First-principles data

## ZrRuN2 (R-3m, rhombohedral)
HSE06@PBE results
theoretical smallest direct gap: 1.893 eV

## LiBiTiSnO6 (R3), +2.25% uniaxial strain along [11-20]
DFT (r2SCAN) results
theoretical band gap: 2.62 eV

## ZrTiSiGe (Pm), +0.75% biaxial strain in the (001) plane
DFT (PBEsol) results
volume: 16.7 Å³/atom

## HfNbTi2O8 (Cmm2), +1.5% shear strain between [100] and [001]
DFT (PBEsol) results
remark: doubtful
density of states within about 0.4 eV of the Fermi level: 0.345 states/eV per atom
spin polarisation near the Fermi level: 37.91 %

## LuScTi2O7 (C2/c)
SCAN results
remark: doubtful: it includes the strain energy of another functional's geometry
energy relative to the C2 order: 4.213 meV/atom

## ScAl3O6 (Cm, monoclinic), +2.4% biaxial strain in the (100) plane
mBJ results
theoretical band gap: 5.33 eV

## 2H-Ge, -3% biaxial strain in the (0001) plane
GFN1-xTB (tight binding) results
remark: without LO-TO splitting
top optical phonon: 255 cm-1
expt.: unstrained Ge (4-layer polytype, P63/mmc): highest zone-centre phonon 299 cm⁻¹ (powder, Raman)

## Ga4P2AsSb (Pmm2, orthorhombic)
DFT (PBE) results
remark: doubtful: the gap is so narrow that the bands may be inverted
hole mass (harmonic mean over directions): 0.072 m_e

## Ba2Mn3Pd7O14 (C2/m)
PBE+U results
net moment: 0.19 μB/atom

## TaV2NbSi4 (Pmmm, orthorhombic)
DFT (PBE) results
density of states within about 0.2 eV of the Fermi level: 0.623 states/eV per atom

## HfTiO4 (Pmmm), +2.25% shear strain between [100] and [010]
DFT (PBE) results
theoretical band gap: 1.84 eV
expt.: HfTiO4 (orthorhombic, Pbcn): optical gap 3.42 eV (nanostructure, nanocrystalline sputtered film, allowed indirect transition, optical transmission)

## orthorhombic NaOH
PBE+D3(BJ)-ATM results
volume: 10.4 Å³/atom
expt.: NaOH (P21/m): volume 10.98 Å³/atom (diffraction)